First-principles data

LuScGa2O6 (#147) by r2SCAN meta-GGA -> volume 11.4 Å³/atom
Bi3S3O2 (#139), under 3 GPa pressure by PET-OMAD-S+D3(BJ) (machine-learned potential) -> volume 18.8 Å³/atom; vs experiment: Bi3S3O2 (I4/mmm) at ambient pressure: volume 20.31 Å³/atom (diffraction)
H8Co3P2O12 (P21/c) by DFT (PBEsol) -> volume 8.5 Å³/atom
V2TaNbO8 (Pnc2), at 12 GPa by MACE-MPA-0 (machine-learned potential) -> volume 10.8 Å³/atom
ordered Mg0.6Hg0.4Se (#119), ε_biax = -0.75% in the (001) plane by MACE-MPA-0 (machine-learned potential) -> volume 28.6 Å³/atom
URhSn5 (#123) by DFT-LDA -> volume 22.1 Å³/atom
Cs2UO2Cl4 (C2/m) by r2SCAN meta-GGA -> volume 29.7 Å³/atom; vs experiment: volume 28.58 Å³/atom (100 K, diffraction)
β-CuAlO2 by DFT (PBEsol) -> volume 10.9 Å³/atom; vs experiment: CuAlO2 (R-3m): volume 10.04 Å³/atom (diffraction)